formula & space group & case & observed & method & remark & result \\
\hline
WRh2Cu intermetallic & #139 & - & - & LDA (VWN) & - & density of states within about 0.4 eV of the Fermi level 0.508 states/eV per atom \\
Pt4Ag2InGa intermetallic & #123 & superlattice with 2/2 periodicity & - & r²SCAN & - & density of states within about 0.4 eV of the Fermi level 0.271 states/eV per atom \\
CoIn2 intermetallic & #140 & - & - & PBEsol+DMFT & - & largest lasting moment of a d shell in the paramagnet 0.230 μB; largest instantaneous moment of a d shell 1.402 μB; mass enhancement of the quasiparticles 1.401 \\
La2NiPtCu4 intermetallic & #7 & superlattice with 2/2 periodicity & - & GGA-PBEsol & - & volume 18.2 Å³ per atom \\
Sc2AgCu & Cmcm & - & - & GGA-PBEsol & - & formation energy -0.28 eV per atom \\
NbIrSi (niobium iridium silicide) & #62 & - & - & TM & doubtful: it includes the strain energy of another functional's geometry & formation energy -0.97 eV per atom \\
Ta4VW & Pmmm & 1 + 1 superlattice & - & r²SCAN+D3(BJ)-ATM & - & calculated band gap 0.00 eV \\
MnRhCoGa intermetallic & #216 & - & MnRhCoGa (alloy, Fm-3m): saturation moment per atom 0.8475 μB (5 K, SQUID magnetometry) & r²SCAN & - & magnetic moment 1.14 μB per atom \\
IrO2 (iridium oxide) & #205 & - & IrO2 (P42/mnm): formation enthalpy -241.5 kJ/mol (298 K) & optB88-vdW & doubtful: it includes the strain energy of another functional's geometry & formation energy -1.06 eV per atom \\
Rb2TeSeS4 & #1 & - & - & HSE & - & calculated band gap 2.08 eV \\
TiGeO4 & P21 & 2 + 2 superlattice & - & v2-sregTM & - & calculated band gap 4.25 eV \\
Pb2CdSe3 (lead cadmium selenide) & #71 & - & - & GGA-PBEsol & - & bulk modulus 58 GPa \\
LiPdCu6 intermetallic & #123 & superlattice with 1/1 periodicity & - & MACE-MPA-0 (machine-learned potential) & - & bulk modulus 114 GPa \\
Y4AgAuMg2 & P4/mmm & 1 + 1 superlattice & - & HSE & doubtful: it includes the strain energy of another functional's geometry & formation energy -0.34 eV per atom \\
SrSnN2 (strontium tin nitride) & #122 & - & - & HSE & - & hole mass (harmonic mean over directions) 0.814 m_e \\
Mg4CoCu3 intermetallic & #123 & - & - & r²SCAN & - & density of states within about 0.4 eV of the Fermi level 0.348 states/eV per atom; spin polarisation near the Fermi level -10.97 %; largest spin moment on one atom 1.574 μB; orbital moment of the most magnetic element 0.077 μB \\
VFePt2 intermetallic & #123 & - & - & PET-OMat-S (machine-learned potential) & - & elastic constant C44 120.8 GPa; Poisson's ratio (Hill average) 0.182; longitudinal speed of sound in a polycrystal 4.294 km/s; transverse speed of sound in a polycrystal 2.677 km/s; elastic Debye temperature 364.8 K \\
Cu3AsS4 & #215 & - & Cu3AsS4 (Pmn21): volume 18.27 Å³/atom (diffraction) & GGA-PBEsol & - & volume 18.0 Å³ per atom \\
LaTaFeSn2 & Cmme & 1 + 1 superlattice & - & r²SCAN & - & density 8.737 g/cm³; mean distance to the nearest neighbour 2.841 Å; lattice constant a 6.038 Å; lattice constant b 12.62 Å; lattice constant c 6.119 Å; mean distance from Ta to its 8 nearest neighbours 2.915 Å \\
CsCl-type VRu & - & - & - & GGA-PBEsol & - & density of states within about 0.4 eV of the Fermi level 1.616 states/eV per atom \\
HfZrNi2Cu2Al2 & #156 & superlattice with 1/1 periodicity & - & MGGAC & - & density of states within about 0.4 eV of the Fermi level 0.461 states/eV per atom \\
HgAsP & I212121 & - & - & HSE & - & density of states within about 0.4 eV of the Fermi level 0.068 states/eV per atom \\
Hf2AgN (hafnium silver nitride) & #194 & - & - & DFT-LDA & - & formation energy -1.23 eV per atom \\
GeSe2 (germanium diselenide) & #137 & - & GeSe2 (phase not stated): refractive index 2.65 (at 589 nm, least principal value) & TASK & - & onset of strong absorption (10 per μm) 3.296 eV; reflectance at 589 nm 21.32 %; refractive index at 589 nm 2.709; extinction coefficient at 589 nm 0.124; refractive index at 193 nm 2.163; extinction coefficient at 193 nm 1.940 \\